Calculated properties

Formula, Symmetry, System, Method, Calculated electronic band gap [eV], observed
Hf2PtS4Se2, P3m1, -, rev-vdW-DF2, 0.42, -
Li2ZnSnSe2Te2, C2, -, r2SCAN+rVV10, 1.22, -
ZnHgSe2, Cm, +2% uniaxial strain along [001], PBEsol, 0.00, -
In5AlAs6, P3m1, -0.75% axial strain in the [1-100] direction, HSE06, 0.67, -
LaNi, C2/m, -, HSE06, 0.00, "LaNi (Cmcm): band gap 0 eV (a metal, no gap)"
CaMgPd2Si2, P-3m1, at the lattice parameters of CaMgPd2Ga2, HSE06, 0.00, -
RhAsSe, P2_13, at 5 GPa, r2SCAN+D3(BJ), 1.22, -
La2Ge2S3OCl2, Pm, -, PBEsol, 0.96, -
Al2NP, Pmc2_1, -, PBEsol, 0.49, -
GaCuOS, R-3m, at the lattice parameters of ScCuOS, HSE06, 0.00, -
LiMgBO3, P-1, -, WC, 4.71, -
wurtzite GaP, P6_3mc, -, LDA, 1.27, "GaP (P63mc): band gap 2.19 eV (nanostructure, film, 10 K, photoluminescence excitation)"